hybrid DFT (HSE06) gives ZrSiO4 (F-43m) a calculated direct band gap of 6.419 eV. rVV10 predicts that ordered In0.5Ga0.5Se (P63mc) has a formation energy from the elements of -0.5 eV/atom. PET-OMat-S (machine-learned potential) gives Ti4FeS8 (F-43m) (remark: without LO-TO splitting) a highest optical phonon frequency at Γ of 367 cm⁻¹. DFT (PBE) predicts that HfNb2TiC4 (C2/m) has a volume per atom of 11 Å^3/atom. mBJ gives LiAsO3 (R-3c) a calculated direct band gap of 4.352 eV. DFT-LDA gives AlNbP2I2 (P2/m) an average DOS within approximately ±0.2 eV of the Fermi level of 0.485 states/eV per atom. DFT (PBEsol) gives LiBiO3 (R-3c) ((0001) plane strained biaxially by -3%) a m_e* of 0.57 mₑ. vdW-DF-cx gives a 2D form of ordered GaSe0.5S0.5 (under an in-plane biaxial strain of +1%) (remark: doubtful) an electron affinity of 4.2 eV. DFT (PBE) gives HfVNbN3 (Imm2) an average DOS within approximately ±0.2 eV of the Fermi level of 0.430 states/eV per atom. DFT (PBE) gives SiC (P-6m2) a volume per atom of 9 Å^3/atom. Experimentally, SiC (51-layer polytype, R3m) has a volume of 10.34 Å³/atom (diffraction). DFT (PBE) gives TiSnTe (P3m1) a minimum optical phonon frequency ω_min at the Γ point (imaginary modes negative) of 69.64 cm⁻¹. PET-OMat-S (machine-learned potential) gives FePd3 (P4/mmm) (remark: not the ground state; without LO-TO splitting) a highest optical phonon frequency at Γ of 245 cm⁻¹. DFT-LDA predicts that CoNiSi4 (R-3m) (-1% biaxial strain in the (0001) plane) has an average DOS within approximately ±0.2 eV of the Fermi level of 0.177 states/eV per atom, an energy difference ΔE with respect to the unstrained lattice of 3.143 meV/atom and a mean biaxial stress (tension positive) of -4.142 GPa. DFT (PBE) predicts that MoCoSi (P-62m) (+1.5% strain along [11-20], no Poisson relaxation) has a mean nearest-neighbour (NN) spacing of 2.388 Å, a minimum first-shell distance around Mo of 2.517 Å and a maximum distance from Mo to its first-shell neighbors of 3.185 Å. DFT-LDA predicts that TiWO5 (I4mm) (remark: doubtful) has a directionally averaged hole effective mass (harmonic mean) of 1.406 mₑ. GW (G₀W₀@PBE) gives KMgSb (P4/nmm) a calculated energy band gap of 2.0 eV. DFT (r2SCAN) predicts that MoN (P63/mmc) (-2.4% biaxial strain in the (0001) plane) (remark: without LO-TO splitting) has a highest optical phonon frequency at Γ of 642 cm⁻¹. B3PW91 gives SnSi3CGe3 (Cm) (+1.5% biaxial strain in the (001) plane) a calculated energy band gap of 1.0 eV. PET-OMat-S+D3(BJ) (machine-learned potential) predicts that Cs3HI2 (P4/mmm) has a formation energy from the elements of -1.2 eV/atom. revPBE+SOC gives TaWMo2P4 (Pmm2) ((001) plane strained biaxially by -0.8%) a calculated energy band gap of 0.0 eV. PW91 predicts that V2W2CN3 (Pmm2) has an average DOS within approximately ±0.2 eV of the Fermi level of 0.308 states/eV per atom. DFT (PBEsol) gives LiMg2O4 (Imma) a formation energy from the elements of -1.6 eV/atom. revPBE+D3(BJ) predicts that Ba2PSbTe6 (Fm-3m) has an average DOS within approximately ±0.2 eV of the Fermi level of 0.697 states/eV per atom. DFT (PBEsol) gives BiAgO2 (P63/mmc) a calculated direct band gap of 1.578 eV. PBE+D3(BJ) predicts that TaIrTe4 (Pmn21) (-1% biaxial strain in the (001) plane) has an energy difference ΔE with respect to the unstrained lattice of 2.451 meV/atom and a mean biaxial stress (tension positive) of -1.533 GPa. DFT (PBE) predicts that GeZn2O4 (I-42m) has a calculated direct band gap of 2.104 eV. Experimentally, GeZn2O4 (willemite, R-3) has a band gap of 4.6 eV. DFT (PBEsol) gives SnGeSiN4 (Pm) (-2.4% biaxial strain in the (100) plane) a maximum distance from Si to its first-shell neighbors of 1.788 Å and a lattice strain perpendicular to the (100) planes of 2.077 %. PBE+D3(BJ) gives LaZrBr2 (R3m) ((0001) plane strained biaxially by +0.5%) an a-axis lattice constant of 3.707 Å, a c of 29.27 Å, a volumetric mass density of 5.576 g/cm³, a mean nearest-neighbour (NN) spacing of 2.914 Å, a minimum first-shell distance around Zr of 2.787 Å and a maximum distance from Zr to its first-shell neighbors of 2.787 Å. mBJ predicts that GaAlO3 (Cm) ((001) plane strained biaxially by -1%) has a directionally averaged hole effective mass (harmonic mean) of 3.711 mₑ. DFT (PBE) predicts that In2AlGaAs4 (P3m1) (at 6 GPa) has a volume per atom of 24 Å^3/atom. DFT (PBE) predicts that open-framework Si (Si24) (Cmcm) (at 8 GPa) has an a-axis lattice constant of 3.737 Å, a b-axis lattice constant of 10.53 Å, a c of 12.31 Å, a volumetric mass density of 2.312 g/cm³, a mean nearest-neighbour (NN) spacing of 2.285 Å and a minimum first-shell distance around Si of 2.279 Å. In the lab, Si (Cmcm) shows a = 3.815, b = 10.684, c = 12.628 Å (single crystal, 100 K, single-crystal X-ray diffraction, on the paper's own axes). In the lab, Si (Si24, Cmcm) at ambient pressure shows a density of 2.163 g/cm³. DFT (PBEsol) gives Zr (Fm-3m) a volumetric mass density of 6.801 g/cm³ and an a-axis lattice constant of 4.466 Å. Experiment gives Zr (P63/mmc) a density of 6.49 g/cm³ (343 K).